DFT results

magnesium bromide MgBr₂ [I4̄2d, tetragonal]; DFT (PBEsol) (remark: without LO-TO splitting); top zone-centre optical mode: 301 cm-1
Mg3PtZn3Ge2 [P-62m]; r2SCAN-L; density of states N(E) averaged over approximately EF ± 0.2 eV: 0.275 states/eV per atom
NbSiAs [P4/nmm], -3% biaxial strain in the (110) plane; hybrid DFT (HSE06); cell volume per atom: 15.2 Å3/atom; vs expt.: unstrained NbSiAs (P4/nmm): volume 16.04 Å³/atom (diffraction)
TaMo₅ intermetallic [P2/m, monoclinic], under uniaxial strain of +1% in the [100] direction; DFT (PBEsol) (remark: doubtful: it relaxed to a cell whose proportions differ from the given one's by over 8%); density of states N(E) averaged over approximately EF ± 0.2 eV: 0.503 states/eV per atom; energy difference ΔE with respect to the unstrained lattice: 1.466 meV atom⁻¹; uniaxial stress (+ tensile, − compressive): 2.845 GPa
Pb6 S1 Te5 [C2/m, monoclinic]; optB88-vdW (remark: doubtful); harmonic mean of the directional hole effective masses: 0.185 m0
Mg2 O4 Si1 [Cmc2₁, orthorhombic], pressurized to 5 GPa; r2SCAN+D3(BJ) (remark: without LO-TO splitting); top zone-centre optical mode: 930 cm-1; vs expt.: Mg2 O4 Si1 (Fd-3m) at ambient pressure: highest zone-centre phonon 834 cm⁻¹ (Raman)
ordered Si₀.₄₃₇₅Ge₀.₅₆₂₅ [P3m1, trigonal], under uniaxial strain of +2.4% in the [0001] direction; DFT (LDA); cell volume per atom: 21.1 Å3/atom
Heusler MnCo₂Si, +1% isotropic strain within the (001) plane; LAK; density of states N(E) averaged over approximately EF ± 0.2 eV: 0.277 states/eV per atom; ⟨vF⟩: 5.872 10⁵ m/s; spin polarization P close to the Fermi level: 85.60 %; maximum atom-resolved spin moment: 3.220 μB; vs expt.: unstrained MnCo2Si (L21, Fm-3m): ordered moment 3.6 μB (for Mn)
BaMn₂Bi₂ intermetallic [I4/mmm, tetragonal], pressurized to 2 GPa; HISS; calculated lowest direct band-gap energy E_dir: 0.911 eV; maximum atom-resolved spin moment: 4.658 μB; vs expt.: BaMn2Bi2 (I4/mmm): ordered moment 3.83 μB (for Mn, at 4 K, by neutron diffraction, on a single crystal)
C4 Nb1 Si2 W1 [P3m1, trigonal]; DFT (PBEsol); cell volume per atom: 11.7 Å3/atom
TiNbAl₆ intermetallic [Cmmm, orthorhombic]; MACE-MPA-0 (machine-learned potential); bulk elastic modulus: 142 GPa
Cs3 S2 Se2 Ta1 [Fmm2, orthorhombic], -2% isotropic strain within the (001) plane; MACE-MPA-0 (machine-learned potential); minimum optical phonon frequency ω_min at the Γ point (imaginary modes negative): 30.22 cm-1
Au4S4I3Br [P1]; rVV10 (remark: doubtful: it relaxed to a cell whose proportions differ from the given one's by over 8%); bulk elastic modulus: 26 GPa
C1 Ge3 Si6 [Cm, monoclinic]; GFN1-xTB (tight binding); cell volume per atom: 20.5 Å3/atom
calcium aluminum germanide Ca₂Al₃Ge [P6̄m2, hexagonal]; SevenNet-0 (machine-learned potential) (remark: doubtful: it relaxed to a cell whose proportions differ from the given one's by over 8%); c44: 17.11 GPa; ν_VRH: 0.325; longitudinal sound velocity vl (polycrystalline): 4.603 km/s; aggregate shear-wave velocity VS: 2.344 km/s; θD from elastic constants: 272.2 K
niobium titanium germanide NbTiGe [P6̄2m, hexagonal]; TM (remark: doubtful: it includes the strain energy of another functional's geometry); formation energy: -0.69 eV/atom
Hf6C [P-31m]; BEEF-vdW; calculated energy band gap: 0.00 eV
B7NP6 [I-4m2], -3.6% uniaxial strain along [001], other dimensions held; DFT (PBEsol); energy difference ΔE with respect to the unstrained lattice: 16.60 meV atom⁻¹; uniaxial stress (+ tensile, − compressive): -13.77 GPa
sodium osmium oxide NaOsO₃ [R3̄c, rhombohedral]; DFT (PBEsol); formation energy: -1.32 eV/atom
F2 La1 Lu3 N2 Se2 [Cm, monoclinic], +1% isotropic strain within the (010) plane; DFT (PBEsol) (remark: without LO-TO splitting); top zone-centre optical mode: 588 cm-1
BaMg₂Zn₂ intermetallic [I4/mmm, tetragonal]; PET-MAD-S 1.6 (machine-learned potential) (remark: without LO-TO splitting); top zone-centre optical mode: 215 cm-1
hafnium tin sulfide Hf₃SnS₈ [P2, monoclinic]; PET-OMAD-S (machine-learned potential); cell volume per atom: 21.5 Å3/atom
alpha-SnSe; hybrid DFT (HSE06); calculated energy band gap: 1.08 eV; vs expt.: band gap 0.9 eV (orthorhombic)
InAlTe2 [Cm]; r2SCAN+rVV10; formation energy: -0.43 eV/atom